According to DFT (PBEsol), LiZrPdTl (P-43m) has a DOS near EF (about ±0.4 eV) of 0.326 states/eV per atom.
At the MVS level, β-tetrathiafulvalene (C6H4S4) (remark: doubtful) shows a hole effective mass (harmonic mean over directions) of 3.095 m0.
At the HISS level, YI3 (yttrium(III) iodide) (No. 176) shows a computed energy band gap of 3.62 eV.
According to PET-OMAD-S (machine-learned potential), Mg2CdHgSe4 (No. 121) has an average volume per atom of 27.3 A^3/atom.
According to DFT (r2SCAN), Mn3Ge (Pm-3m) (-1.5% uniaxial strain along [001]) (remark: doubtful) has a strain energy per atom of 1.645 meV atom⁻¹ and a longitudinal stress in uniaxial tension (+) or compression (−) of -1.992 GPa.
At the HSE06@PBE level, CdZnTe2 (No. 156) shows a computed Eg (direct) of 1.573 eV.
At the DFT (r2SCAN) level, La4Ti3O12 (No. 148) shows an average volume per atom of 12.3 A^3/atom. In experiments on it, the volume is 12.33 Å³/atom (diffraction).
According to HISS, Li2PbF6 (P321) has a computed energy band gap of 6.44 eV.